First-principles data

* GaSiO3 (space group P-31m, trigonal): SCAN+rVV10 hole mass (harmonic mean over directions) 1.108 m_e
* InAl2Sb3 (100) (space group C2, monoclinic), 13.3 Å thin film: hybrid DFT (HSE06) surface energy 0.52 J/m²
* BaMgZn2Ga2 (11-20) (space group P-3m1, trigonal), 4.4 Å thin film: HSE12s (remark: doubtful: it includes the strain energy of another functional's geometry) surface energy 0.69 J/m²
* Ti2NbMo5 (space group I4/mmm, tetragonal): hybrid DFT (HSE06) (remark: doubtful: it includes the strain energy of another functional's geometry) formation energy -0.05 eV per atom
* Ga2SeS (space group P2/m, monoclinic): r2SCAN+D4 mean electron effective mass 0.23 electron masses
* Mg5MnS6 (space group C2/m, monoclinic), Se_{S} center (site 1 of 2), doped with 4.17% selenium: DFT (LDA) computed widest gap near the Fermi level 1.283 eV, computed gap between filled and empty levels 1.283 eV
* MoAl4 (space group Cm, monoclinic), Zn_{Al} center (site 1 of 7), on 1 of 24 sublattice sites: hybrid DFT (HSE06) substitution energy 1.11 eV
* Ag2GeS3 (space group P21/c), (001) surface, 11.7 Å film: DFT (LDA) electron affinity 4.02 eV
* CdSn4Se5, thin (001)-oriented layer, approx. thickness: 15 Å, orientation: {100} (parent cubic basis): hybrid DFT (HSE06) computed band gap 0.00 eV
* MgZn2Se2Te (space group P3m1, trigonal), neutral Te_{Se} center (site 3 of 4), 48-atom supercell, elemental reference states: hybrid DFT (HSE06) (remark: doubtful: it includes the strain energy of another functional's geometry) formation energy 0.97 eV
* Sc4N2Se3 (010) (space group C2/m, monoclinic), 7.3 Å thin film: SCAN+rVV10 ionization potential 5.06 eV
* MgCd4Se2Te3 (space group R3m, rhombohedral): hybrid DFT (HSE06) formation energy -0.74 eV per atom
* Ti6Al2O (10-10) (space group P-3m1, trigonal), 9.9 Å thin film: DFT-PBEsol surface energy 2.09 J/m²
* ZrTa2NbN4 (11-20) (space group P-6m2, hexagonal), 4.5 Å thin film: DFT (r2SCAN) density of states within about 0.2 eV of the Fermi level 0.650 states/eV per atom
* Sr3AlO (space group Pm-3m): MACE-MPA-0 (machine-learned potential) volume 27.7 Å³ per atom
* In2Al2NP3 (11-20) (space group P3m1, trigonal), 9.6 Å thin film: hybrid DFT (HSE06) computed smallest direct gap 1.565 eV
* SrPd2Bi (space group Pna21): DFT-PBEsol density of states within about 0.4 eV of the Fermi level 0.334 states/eV per atom
* ZrSSe (space group P2/m, monoclinic), two-dimensional crystal, 3-layer-thick film: HISS computed band gap 1.54 eV [experiment: bulk ZrSSe (alloy, P-3m1): band gap = 1.32 eV (optical absorption)]
* Ti2IrPdCu2Al2 (space group P-4m2, tetragonal), Au_{Pd} center, on 1 of 4 sublattice sites: r2SCAN+rVV10 substitution energy 0.56 eV
* Ca2La2Ru (space group P2/m, monoclinic), Ir_{Ru} center, on 1 of 6 sublattice sites: hybrid DFT (HSE06) (remark: doubtful: it includes the strain energy of another functional's geometry) substitution energy -0.98 eV
* TaPt2Ni (100) (space group Pmmn, orthorhombic), 6.6 Å thin film: r2SCAN+rVV10 work function 5.07 eV
* Ta7Ir6 (10-11) (space group R-3m, rhombohedral), 13.4 Å thin film: DFT-PBEsol surface energy 3.08 J/m²
* Mg2Cd3Te5 (100) (space group I-4m2, tetragonal), 6.9 Å thin film: MACE-MPA-0 (machine-learned potential) surface energy 0.23 J/m²
* Ga5AlP4As2 (space group Cm), (010) surface, 11.7 Å film: optB88-vdW electron affinity 4.22 eV
* Hf4MoPd (space group P4/mmm), (110) surface, 9.4 Å film: rMS-RPBEl density of states within about 0.2 eV of the Fermi level 1.171 states/eV per atom
* Ni3Ga7 (space group Im-3m, cubic): DFT (LDA) density of states within about 0.4 eV of the Fermi level 0.265 states/eV per atom
* Zn2GeSiN4 (space group I-4, tetragonal): mBJ computed widest gap near the Fermi level 3.659 eV, computed gap between filled and empty levels 3.659 eV
* Ca2Zn7Ga (space group P-4m2): r2SCAN+SOC density of states within about 0.4 eV of the Fermi level 0.406 states/eV per atom
* Cs2MoOCl5 (100) (space group I4mm, tetragonal), 7.2 Å thin film: HSE12s electron affinity 3.90 eV
* cubic calcium hexafluorozirconate (001), 4.3 Å thin film: hybrid DFT (HSE06) surface energy 0.37 J/m²
* AgAsO3 (space group R-3, rhombohedral): MACE-MPA-0+D3(BJ) (machine-learned potential) formation energy -1.04 eV per atom
* MgCdZnSe3 (space group P3m1, trigonal), P_{Se} center (next to 1 Cd and 3 Mg), on 1 of 12 sublattice sites: DFT (r2SCAN) lattice constant a 4.148 Å, lattice constant c 10.35 Å, mean distance from the doped site to its 4 nearest neighbours 2.498 Å, change in volume per atom -0.740 %